Calculated properties

crystal, symmetry, system, theory, remark, result, experimental value
Na2SrCaSb2, "P-4m2, no. 115", "(3,3) superlattice", DFT-PBEsol, -, calculated energy band gap 1.55 eV, -
Nb2CoIrSi2, "P-4m2, no. 115", "(1,1) superlattice", MS-B86bl, doubtful, CBM effective mass 0.22 m_e, -
V2AlC MAX phase, "P6_3/mmc, no. 194", -, BEEF-vdW, -, E_form -0.54 eV per atom, "formation enthalpy -188 kJ/mol (give or take 0.037, at 298 K, from a reaction's equilibrium temperature)"
Ba3SrCa4Sn2Si2, "P1, no. 1", "(2,2) superlattice", DFT (r2SCAN), -, calculated density 3.783 g/cm3; mean nearest-neighbour distance 3.237 angstrom; cell parameter a 8.614 angstrom; b-axis lattice constant 9.399 angstrom; unit-cell edge length c 10.34 angstrom; average nearest-neighbor distance around Sn (CN = 9) 3.496 angstrom, -
Ba2Mg2BiSbH2, "P2_1/m, no. 11", "(2,2) superlattice", DD-r2SCANH, -, calculated energy band gap 1.59 eV, -
FeRuP2, "Imm2, no. 44", -, SevenNet-l3i5 (machine-learned potential), doubtful: it relaxed to a cell whose proportions differ from the given one's by over 8%, volume 12.3 Å3/atom, -
Hf4ZrTiN2, "Cmmm, no. 65", "(2,2) superlattice", DFT-PBEsol, -, average DOS within approximately ±0.4 eV of the Fermi level 0.590 states/eV per atom, -
InGaAl2N3P, "R3m, no. 160", "(1,1) superlattice", DFT (r2SCAN), -, calculated density 4.597 g/cm3; mean nearest-neighbour distance 1.997 angstrom; cell parameter a 3.086 angstrom; unit-cell edge length c 40.94 angstrom; mean nearest-neighbour distance of Ga 1.912 angstrom; mean nearest-neighbour distance of In 2.236 angstrom, -
MgIrRuCoC, Pmmm, 1 + 1 superlattice, MACE-MPA-0 (machine-learned potential), -, Debye temperature from elastic constants 448.5 K, -
CuAu-ordered Al0.5Ga0.5N, -, "(1,1) superlattice", DFT-PBEsol, -, mean electronic dielectric constant ε∞ 5.186; long-wavelength refractive index n∞ averaged over polarisation directions 2.277; double refraction (ne − no) -0.006, "Al0.5Ga0.5N (alloy, P63mc): electronic permittivity 4.4 (film, in the basal plane, infrared ellipsometry)"
PdCuTe4, P2/m, -, PBEsol+DMFT, -, largest persistent d-electron local moment in the paramagnet 0.041 Bohr magnetons; max. d-shell μ_inst 0.817 Bohr magnetons; mass enhancement m*/m 1.015, -
NbMoB4, "P6/mmm, no. 191", "(2,2) superlattice", DFT (r2SCAN), -, average DOS within approximately ±0.4 eV of the Fermi level 0.407 states/eV per atom, -
Cr4BC, "P4/nbm, no. 125", "(1,1) superlattice", r2SCAN+rVV10, -, volume 9.0 Å3/atom, -
Nb3TaTiMo2, R-3m, 2 + 2 superlattice, DFT-PBEsol, -, calculated energy band gap 0.00 eV, -
ZnInAsSe, "R3m, no. 160", -, SevenNet-0 (machine-learned potential), -, compression modulus 46 GPa, -
KAu2As, "I-42d, no. 122", -, PET-OMat-S (machine-learned potential), -, compression modulus 24 GPa, -